{"compound": "Li2SnGeS4", "space_group": "Cm", "method": "DFT-r2SCAN", "average electron effective mass [m_e]": 0.50}
{"compound": "CrWB₄", "space_group": "P6/mmm", "method": "HSEsol", "calculated band gap E_g [eV]": 0.0}
{"compound": "C28H24N2O4S4", "space_group": "P-1", "system": "at 1 GPa", "method": "HSE06+D3(BJ)", "remark": "doubtful: the cell isn't fully relaxed", "cell volume per atom [Å3/atom]": 10, "measured": "C28H24N2O4S4 (P-1) at ambient pressure: volume = 10.78 Å³/atom (296 K, diffraction)"}
{"compound": "In₂WBr₆", "space_group": "Fm3̄m", "method": "DFT-HSE06", "remark": "without LO-TO splitting", "highest phonon wavenumber at q = 0 (without LO–TO splitting) [cm-1]": 313}
{"compound": "Sc₂S₃", "space_group": "Fddd", "method": "HLE17", "calculated band gap E_g [eV]": 1.5, "measured": "band gap = 2.78 eV"}
{"compound": "Ba₂Si₃O₈", "space_group": "P2₁", "system": "+1.5% (001) biaxial strain, out-of-plane dimension fixed", "method": "PBEsol+D3(BJ)", "E_strain [meV/atom]": 3.196, "average in-plane stress (tensile positive) [GPa]": 2.217}
{"compound": "La₁₂PdAuIn₄", "space_group": "P6̄2m", "method": "r2SCAN+SOC", "density of electronic states g(E) within roughly 0.4 eV on either side of the Fermi level [states/eV per atom]": 1.169}
{"compound": "Hg4ZnSeTe4", "space_group": "I-4m2", "method": "DFT-r2SCAN", "cell volume per atom [Å3/atom]": 33}
{"compound": "CsLaOTe", "space_group": "R3m", "method": "DFT-HSE06", "volumetric mass density [g/cm3]": 5.711, "⟨d_NN⟩ [angstrom]": 2.942, "length of lattice vector a [angstrom]": 4.119, "unit-cell edge length c [angstrom]": 24.66, "⟨d_NN⟩ (O site, 3-fold coordination) [angstrom]": 2.525}
{"compound": "hexagonal Pd₂Si", "method": "DFT-HSE06", "remark": "doubtful: it includes the strain energy of another functional's geometry", "heat of formation [eV atom⁻¹]": -0.9, "measured": "formation enthalpy = -240 kJ/mol (298 K)"}
{"compound": "BaCaBiF", "space_group": "P4/nmm", "method": "SOGGA", "average electron effective mass [m_e]": 0.71}
{"compound": "NiCuAl₂", "space_group": "Imm2", "system": "biaxially strained by +3% in the (001) plane", "method": "AM05", "density of electronic states g(E) within roughly 0.2 eV on either side of the Fermi level [states/eV per atom]": 0.398, "average Fermi velocity [10⁵ m/s]": 6.364}
{"compound": "Zr₃ZnN₂", "space_group": "P6₃/mmc", "method": "DFT-PBEsol", "heat of formation [eV atom⁻¹]": -1.4}
{"compound": "LaPtGe", "space_group": "P6₃/mmc", "method": "DFT-r2SCAN", "calculated band gap E_g [eV]": 0.0, "measured": "LaPtGe (tI12 (LaPtSi type), I41md): band gap = 0 eV (a metal, no gap)"}
{"compound": "GaAl₅P₄As₂", "space_group": "Cm", "system": "biaxially strained by +1% in the (001) plane", "method": "PET-OMAD-S+D3(BJ) (machine-learned potential)", "cell volume per atom [Å3/atom]": 21}
{"compound": "C₁₄H₁₂F₄I₂N₂", "space_group": "P2₁/c", "method": "rVV10", "heat of formation [eV atom⁻¹]": -0.3}
{"compound": "Pb4Sn4SeTe7", "space_group": "R3m", "method": "DFT-PBEsol", "remark": "doubtful: the gap is so narrow that the bands may be inverted", "hole conductivity effective mass (directional harmonic mean) [m_e]": 0.070}
{"compound": "Ruddlesden-Popper Ba₄Zr₃S₁₀", "space_group": "I4/mmm", "system": "[110] axis strained uniaxially by +1.5%", "method": "PBE0", "cell volume per atom [Å3/atom]": 26}
{"compound": "Sr3MoO6", "space_group": "P21/c", "system": "at 4 GPa", "method": "DFT-HSE06", "calculated band gap E_g [eV]": 3.7}
{"compound": "ordered PtSe₀.₂₅S₁.₂₅Te₀.₅", "space_group": "P1", "method": "optB86b-vdW", "density of electronic states g(E) within roughly 0.4 eV on either side of the Fermi level [states/eV per atom]": 0.252}
{"compound": "In₄GaScP₆", "space_group": "Pmm2", "method": "vdW-DF", "average electron effective mass [m_e]": 0.17}
{"compound": "Co₂Cu", "space_group": "I4/mcm", "method": "DFT-PBEsol", "total magnetic moment per atom [Bohr magnetons per atom]": 1.1}
{"compound": "C₄H₇I₂NS₂", "space_group": "Cc", "method": "SevenNet-l3i5 (machine-learned potential)", "heat of formation [eV atom⁻¹]": -0.1}
{"compound": "LiO₄Cl", "space_group": "P4₂/nmc", "method": "DFT-PBEsol", "volumetric mass density [g/cm3]": 2.047, "⟨d_NN⟩ [angstrom]": 1.559, "unit-cell edge length c [angstrom]": 5.141, "measured": "LiO4Cl (Pnma): density = 2.43 g/cm³ (given as specific gravity)"}
{"compound": "Li₂Ba₇Cd₂P₁₂O₄₀", "space_group": "P1̄", "method": "MS-PBEl", "remark": "doubtful: it includes the strain energy of another functional's geometry", "heat of formation [eV atom⁻¹]": -2.5}
{"compound": "L12 Fe₃Pt", "space_group": "Pm3̄m", "system": "biaxially strained by -0.5% in the (111) plane", "method": "DFT (LDA)", "calculated band gap E_g [eV]": 0.0}
{"compound": "CsRbWO₄", "space_group": "I4̄", "system": "keeping the CsRbOsO₄ lattice", "method": "DD-r2SCANH", "calculated E_g (direct) [eV]": 8.433}
{"compound": "ordered Hf₀.₅Zr₀.₅SnS₄", "space_group": "P2/m", "system": "sheared by +6.75% between the [100] and [010] axes", "method": "PBEsol0", "calculated E_g (direct) [eV]": 2.178}
{"compound": "BaAgPO4", "space_group": "P-42c", "method": "DFT-HSE06", "median of the optical transition energies [eV]": 12.75, "relative energy E_rel (reference: I4̄ ordering) [meV/atom]": 44.60}
{"compound": "NbNi₇", "space_group": "Fm3̄m", "method": "TM", "remark": "doubtful", "cell volume per atom [Å3/atom]": 11}
{"compound": "Hf3NbO8", "space_group": "Cmmm", "method": "DFT-HSE06", "density of electronic states g(E) within roughly 0.4 eV on either side of the Fermi level [states/eV per atom]": 0.253}
{"compound": "ordered In₀.₆Al₀.₄P₀.₆As₀.₄", "space_group": "R3m", "system": "biaxially strained by -1.2% in the (0001) plane", "method": "DFT-HSE06", "calculated band gap E_g [eV]": 1.5}